ZrTi2B6 (space group R-3m); GGA-PBE; isotropic shear modulus μ (Hill approximation): 241.5 GPa; Young's modulus E in the Hill approximation: 545.2 GPa; highest Gamma-point phonon wavenumber of the calculated cell: 866.8 cm⁻¹; energy of mixing ΔE_mix (reference states: TiB2 and ZrB2, both in space group P6/mmm): 41.60 meV atom⁻¹; VRH Poisson's ratio: 0.129; aggregate compressional wave velocity VP: 10.59 km/s
TaNbRu2Sb2 (space group P-4m2); GGA-PBEsol; isotropic shear modulus μ (Hill approximation): 73.58 GPa; Young's modulus E in the Hill approximation: 195.6 GPa; highest Gamma-point phonon wavenumber of the calculated cell: 257.5 cm⁻¹; energy of mixing ΔE_mix (reference states: TaRuSb and NbRuSb, both in space group F-43m): -1.038 meV atom⁻¹; VRH Poisson's ratio: 0.329; aggregate compressional wave velocity VP: 5.265 km/s
Mo1 N4 Nb3 (space group P-6m2); SevenNet-0 (machine-learned potential); isotropic shear modulus μ (Hill approximation): 67.00 GPa; Young's modulus E in the Hill approximation: 186.0 GPa; C11: 333.4 GPa; C12: 233.3 GPa; C13: 248.4 GPa; C33: 387.2 GPa
Al1 C1 Nb1 (space group P4/nmm); SevenNet-0 (machine-learned potential) (remark: doubtful: the cell is unstable against strain in DFT); isotropic shear modulus μ (Hill approximation): 57.39 GPa; Young's modulus E in the Hill approximation: 153.6 GPa; C11: 284.4 GPa; C12: 201.1 GPa; C13: 109.7 GPa; C33: 153.6 GPa
vacancy-ordered double perovskite Cs2TeCl6; GGA-PBEsol; isotropic shear modulus μ (Hill approximation): 6.22 GPa; Young's modulus E in the Hill approximation: 15.71 GPa; C11: 17.62 GPa; C12: 7.81 GPa; C44: 7.28 GPa
P1 Pt1 Y1 (space group F-43m); GGA-PBEsol; isotropic shear modulus μ (Hill approximation): 21.27 GPa; Young's modulus E in the Hill approximation: 60.28 GPa; C11: 167.7 GPa; C12: 97.77 GPa; C44: 15.06 GPa; VRH Poisson's ratio: 0.417
B20 CoSi, at 4.5 GPa; PET-OMAD-S (machine-learned potential); isotropic shear modulus μ (Hill approximation): 127.5 GPa; Young's modulus E in the Hill approximation: 326.2 GPa; C11: 413.7 GPa; C12: 162.6 GPa; C44: 128.8 GPa; VRH Poisson's ratio: 0.279; vs expt.: CoSi (P213) at ambient pressure: C11 345.3 GPa (single crystal, 300 K), C12 131.3 GPa (single crystal, 300 K), C44 118.5 GPa (single crystal, 6.5 K, sound velocities)
Pd5 Sr1 (space group P6/mmm); PET-OMAD-S (machine-learned potential); isotropic shear modulus μ (Hill approximation): 54.35 GPa; Young's modulus E in the Hill approximation: 142.5 GPa; C11: 179.1 GPa; C12: 82.89 GPa; C13: 95.65 GPa; C33: 239.8 GPa
rhombohedral Al4C3 (space group R-3m); PET-OMAD-S (machine-learned potential); isotropic shear modulus μ (Hill approximation): 105.6 GPa; Young's modulus E in the Hill approximation: 260.1 GPa; C11: 310.3 GPa; C12: 132.0 GPa; C13: 53.65 GPa; C33: 355.9 GPa
Al1 C2 V1 (space group R-3m); PET-OMat-S (machine-learned potential); isotropic shear modulus μ (Hill approximation): 157.9 GPa; Young's modulus E in the Hill approximation: 385.7 GPa; C11: 449.4 GPa; C12: 80.85 GPa; C13: 143.5 GPa; C33: 446.0 GPa
zinc-blende AlP; LDA; isotropic shear modulus μ (Hill approximation): 46.21 GPa; Young's modulus E in the Hill approximation: 118.3 GPa; C11: 131.3 GPa; C12: 68.76 GPa; C44: 60.00 GPa; VRH Poisson's ratio: 0.280
CuRh3 (space group Pm-3m); GGA-PBEsol; isotropic shear modulus μ (Hill approximation): 107.7 GPa; Young's modulus E in the Hill approximation: 283.3 GPa; highest Gamma-point phonon wavenumber of the calculated cell: 235.1 cm⁻¹; mixing enthalpy (reference states: Rh and Cu, both in space group Fm-3m): 116.0 meV atom⁻¹; VRH Poisson's ratio: 0.315; aggregate compressional wave velocity VP: 5.816 km/s
CsSbF6 (space group R-3); GGA-PBEsol; isotropic shear modulus μ (Hill approximation): 6.53 GPa; Young's modulus E in the Hill approximation: 16.44 GPa; C11: 24.33 GPa; C12: 5.94 GPa; C13: 3.78 GPa
beta-Lu2Si2O7; GGA-PBEsol; isotropic shear modulus μ (Hill approximation): 65.49 GPa; Young's modulus E in the Hill approximation: 172.0 GPa; VRH Poisson's ratio: 0.313; aggregate compressional wave velocity VP: 6.222 km/s; polycrystalline transverse sound velocity: 3.243 km/s; vs expt.: Young's modulus 178 GPa
C1 Hf1 Ta1 (space group P3m1); PET-MAD-S 1.6 (machine-learned potential) (remark: doubtful: the cell is unstable against strain in DFT); isotropic shear modulus μ (Hill approximation): 107.3 GPa; Young's modulus E in the Hill approximation: 271.2 GPa; C11: 372.4 GPa; C12: 89.92 GPa; C13: 97.83 GPa; C33: 405.1 GPa
As1 Cu2 (space group P4/nmm); PET-OMAD-S (machine-learned potential); isotropic shear modulus μ (Hill approximation): 28.29 GPa; Young's modulus E in the Hill approximation: 78.48 GPa; C11: 154.2 GPa; C12: 82.79 GPa; C13: 94.83 GPa; C33: 204.3 GPa
rock-salt RbBr (space group Fm-3m); GGA-PBEsol; isotropic shear modulus μ (Hill approximation): 6.95 GPa; Young's modulus E in the Hill approximation: 17.88 GPa; C11: 33.53 GPa; C12: 4.16 GPa; C44: 3.99 GPa; highest Gamma-point phonon wavenumber of the calculated cell: 89.72 cm⁻¹; vs expt.: shear modulus 6.46 GPa (rock salt, single crystal, 300 K, Hill average of measured single-crystal constants, ultrasonic pulse), Young's modulus 17 GPa (polycrystal, 298 K), C11 31.7 GPa (rock-salt, single crystal, 300 K), C12 4.73 GPa (single crystal, 220 K), C44 4.08 GPa (at 4.2 K, on a single crystal)
Ca4 O1 S3 (space group Pm-3m); PET-MAD-S 1.6 (machine-learned potential); isotropic shear modulus μ (Hill approximation): 47.53 GPa; Young's modulus E in the Hill approximation: 114.8 GPa; highest Gamma-point phonon wavenumber of the calculated cell: 298.9 cm⁻¹; VRH Poisson's ratio: 0.208; aggregate compressional wave velocity VP: 6.960 km/s; polycrystalline transverse sound velocity: 4.226 km/s
LaLu3S4 (space group Pm-3m); PET-OMat-S (machine-learned potential); isotropic shear modulus μ (Hill approximation): 33.79 GPa; Young's modulus E in the Hill approximation: 90.79 GPa; highest Gamma-point phonon wavenumber of the calculated cell: 345.2 cm⁻¹; energy of mixing ΔE_mix (reference states: LaS and LuS, both in space group Fm-3m): 80.11 meV atom⁻¹; VRH Poisson's ratio: 0.344
B2 IrAl (space group Pm-3m); GGA-PBEsol; isotropic shear modulus μ (Hill approximation): 115.3 GPa; Young's modulus E in the Hill approximation: 299.4 GPa; C11: 362.8 GPa; C12: 189.9 GPa; C44: 139.8 GPa; VRH Poisson's ratio: 0.298
B2 P1 Sb1 (space group R3m); GGA-PBEsol; isotropic shear modulus μ (Hill approximation): 109.4 GPa; Young's modulus E in the Hill approximation: 255.8 GPa; C11: 280.7 GPa; C12: 55.08 GPa; C13: 42.37 GPa
Li1 Na1 Se1 (space group F-43m); PET-OMAD-S (machine-learned potential); isotropic shear modulus μ (Hill approximation): 10.83 GPa; Young's modulus E in the Hill approximation: 28.95 GPa; highest Gamma-point phonon wavenumber of the calculated cell: 327.0 cm⁻¹; energy of mixing ΔE_mix (reference states: Li2Se and Na2Se, both in space group Fm-3m): 61.28 meV atom⁻¹; VRH Poisson's ratio: 0.337; aggregate compressional wave velocity VP: 4.026 km/s
cubic BSb; PET-OMAD-S (machine-learned potential); isotropic shear modulus μ (Hill approximation): 70.89 GPa; Young's modulus E in the Hill approximation: 171.7 GPa; highest Gamma-point phonon wavenumber of the calculated cell: 608.5 cm⁻¹; VRH Poisson's ratio: 0.211; aggregate compressional wave velocity VP: 5.597 km/s; polycrystalline transverse sound velocity: 3.387 km/s
As3 B4 N1 (space group P-43m); GGA-PBEsol; isotropic shear modulus μ (Hill approximation): 148.2 GPa; Young's modulus E in the Hill approximation: 344.2 GPa; highest Gamma-point phonon wavenumber of the calculated cell: 807.8 cm⁻¹; energy of mixing ΔE_mix (reference states: BN and BAs, both in space group F-43m): 445.5 meV atom⁻¹; VRH Poisson's ratio: 0.161; calculated Vickers hardness (empirical relation): 22.38 GPa
ordered In0.25Ga0.75Sb (space group P-43m); PET-OMAD-S (machine-learned potential); isotropic shear modulus μ (Hill approximation): 24.85 GPa; Young's modulus E in the Hill approximation: 63.50 GPa; highest Gamma-point phonon wavenumber of the calculated cell: 206.5 cm⁻¹; energy of mixing ΔE_mix (reference states: GaSb and InSb, both in space group F-43m): 11.84 meV atom⁻¹; VRH Poisson's ratio: 0.278; calculated Vickers hardness (empirical relation): 3.752 GPa
cubic Li3Bi (space group Fm-3m); GGA-PBEsol; isotropic shear modulus μ (Hill approximation): 23.46 GPa; Young's modulus E in the Hill approximation: 55.85 GPa; C11: 41.89 GPa; C12: 24.13 GPa; C44: 43.90 GPa
rock-salt MgS (space group Fm-3m); GGA-PBEsol; isotropic shear modulus μ (Hill approximation): 55.17 GPa; Young's modulus E in the Hill approximation: 134.3 GPa; C11: 154.3 GPa; C12: 41.43 GPa; C44: 54.33 GPa; VRH Poisson's ratio: 0.217
Na1 Nb1 S2 (space group P63/mmc); PET-OMAD-S (machine-learned potential); isotropic shear modulus μ (Hill approximation): 47.22 GPa; Young's modulus E in the Hill approximation: 117.6 GPa; C11: 154.9 GPa; C12: 58.05 GPa; C13: 34.94 GPa; C33: 134.0 GPa
Heusler ZrNi2In (space group Fm-3m); PET-OMAD-S (machine-learned potential); isotropic shear modulus μ (Hill approximation): 54.71 GPa; Young's modulus E in the Hill approximation: 145.7 GPa; C11: 191.2 GPa; C12: 120.2 GPa; C44: 73.14 GPa; VRH Poisson's ratio: 0.331
Ag2 Al1 Cu1 (space group I-4m2); EAM (force field); isotropic shear modulus μ (Hill approximation): 37.75 GPa; Young's modulus E in the Hill approximation: 102.8 GPa; C11: 151.9 GPa; C12: 111.9 GPa; C13: 107.1 GPa; C33: 154.3 GPa
CaAl2Si2-type BaCd2As2 (space group P-3m1); PET-OMAD-S (machine-learned potential); isotropic shear modulus μ (Hill approximation): 25.99 GPa; Young's modulus E in the Hill approximation: 65.84 GPa; C11: 88.88 GPa; C12: 28.24 GPa; C13: 28.64 GPa; C33: 75.32 GPa
LiYTe2 (space group R-3m); PET-OMAD-S (machine-learned potential); isotropic shear modulus μ (Hill approximation): 22.15 GPa; Young's modulus E in the Hill approximation: 53.25 GPa; C11: 66.85 GPa; C12: 12.27 GPa; C13: 14.83 GPa; C33: 51.69 GPa